## CrPtGa (space group P3m1, No. 156)
PBEsol results
remark: doubtful
cell volume per atom: 13.8 Å3/atom

## NaSrRhF6 (space group P312), +0.8% biaxial strain in the (0001) plane
PET-MAD-S 1.6 (machine-learned potential) results
cell volume per atom: 15.1 Å3/atom

## CrSn2O6 (space group P4_2/mnm, No. 136), -1.6% uniaxial strain along [110]
PBEsol results
cell volume per atom: 11.1 Å3/atom

## PtAg3Cu4 (space group Pmm2, No. 25)
EAM (force field) results
cell volume per atom: 14.3 Å3/atom

## InTe-I, -2.4% biaxial strain in the (100) plane
PET-OMat-S (machine-learned potential) results
cell volume per atom: 32.8 Å3/atom
experimental value: unstrained InTe (Fm-3m): volume 29.22 Å³/atom (diffraction)

## D023 Pd3In
PBEsol results
cell volume per atom: 15.6 Å3/atom

## RuCoNiCu2Al5 (space group Amm2)
PBEsol results
cell volume per atom: 12.4 Å3/atom

## CaCuO2 (space group P21/m), at 2 GPa
PBEsol results
cell volume per atom: 12.0 Å3/atom

## HfZrPt2Pd4 (space group P4/mmm, No. 123), +1.6% biaxial strain in the (110) plane
MACE-MPA-0 (machine-learned potential) results
cell volume per atom: 16.6 Å3/atom

## Pt4Ag3Sn (space group I4/mmm), -2.4% biaxial strain in the (110) plane
r2SCAN results
cell volume per atom: 16.2 Å3/atom

## In (space group I4/mmm, No. 139)
r²SCAN+rVV10 results
cell volume per atom: 25.8 Å3/atom
experimental value: volume 26.02 Å³/atom (diffraction)

## Al5As4Sb (space group Imm2, No. 44), +3.6% biaxial strain in the (001) plane
PET-MAD-S 1.6 (machine-learned potential) results
cell volume per atom: 25.0 Å3/atom

## B1 TaC, -2.4% biaxial strain in the (111) plane
PBEsol results
cell volume per atom: 10.6 Å3/atom
experimental value: unstrained TaC (Fm-3m): volume 11.04 Å³/atom (diffraction)

## Co3Ni2Si5 (space group C2/m)
MACE-MPA-0 (machine-learned potential) results
cell volume per atom: 10.7 Å3/atom

## SiCoGe (space group Pnma), +1% uniaxial strain along [010]
N12 results
cell volume per atom: 13.4 Å3/atom

## Bi3SbS2Te4 (space group R3m)
MACE-MPA-0+D3(BJ) (machine-learned potential) results
cell volume per atom: 30.4 Å3/atom

## AlMoIrRh (space group Pmmm, No. 47)
OFR2 results
cell volume per atom: 14.3 Å3/atom

## Y2Pt5Si2 (space group P4/mmm, No. 123)
rev-vdW-DF2 results
cell volume per atom: 17.2 Å3/atom

## AgBa2Fe2N3 (space group Cc, No. 9)
r2SCAN results
cell volume per atom: 17.9 Å3/atom

## Zr2TiPtS8 (space group P2/m, No. 10), +2.4% uniaxial strain along [010]
HSE06+D3 results
cell volume per atom: 21.5 Å3/atom

## C5H10F6N2O4Se2 (space group P21/c)
SevenNet-0+D3(BJ) (machine-learned potential) results
cell volume per atom: 10.9 Å3/atom

## C11H20P2O3 (space group P1, No. 1)
rVV10 results
cell volume per atom: 9.5 Å3/atom

## CoNi2Sn8 (space group P-1, No. 2)
HSE06 results
cell volume per atom: 21.5 Å3/atom

## C4H12Br6O4Ta2 (space group P-1, No. 2), at 0.5 GPa
r²SCAN+D3(BJ) results
cell volume per atom: 14.1 Å3/atom
experimental value: C4H12Br6O4Ta2 (P-1) at ambient pressure: volume 14.38 Å³/atom (100 K, diffraction)

## Na2ThSb2 (space group P-3m1, No. 164)
r2SCAN results
cell volume per atom: 31.7 Å3/atom

## Pd6MnNiS8 (space group P2/m, No. 10), +1% uniaxial strain along [100]
r2SCAN results
cell volume per atom: 17.3 Å3/atom

## Zn3Cu2O5 (space group Immm, No. 71)
PBEsol results
cell volume per atom: 10.0 Å3/atom

## Pb4CdS4Te (space group I4/m, No. 87)
SevenNet-l3i5 (machine-learned potential) results
cell volume per atom: 27.5 Å3/atom

## Sn2SeTe (space group Pmn2_1, No. 31), +1.6% uniaxial strain along [100]
rev-vdW-DF2 results
cell volume per atom: 30.1 Å3/atom

## Sc4CdCu2Zn (space group R-3m, No. 166)
HSEsol+SOC results
cell volume per atom: 18.4 Å3/atom

## WCoRu3 (space group Cm)
r2SCAN results
cell volume per atom: 13.4 Å3/atom

## MgHfZnCd (space group Amm2, No. 38)
PBEsol results
cell volume per atom: 18.7 Å3/atom